ScAlO3 (Pnma): theory against experiment

Density: calculated: DFT (PBEsol) 3.828 g/cm³; DFT (PBE) 3.682 g/cm³; DFT (r2SCAN) 3.87 g/cm³ | lab: 4.28 g/cm³ (perovskite)
Volume: calculated: rigid-ion Morse (force field) 10.29 Å³/atom; CHGNet 0.3.0 (machine-learned potential) 10.71 Å³/atom; DFT (PBEsol) 10.41 Å³/atom; DFT (r2SCAN) 10.28 Å³/atom; SevenNet-0 (machine-learned potential) 10.8 Å³/atom; DFT (PBE) 10.82 Å³/atom | lab: 9.30 Å³/atom (293 K, diffraction)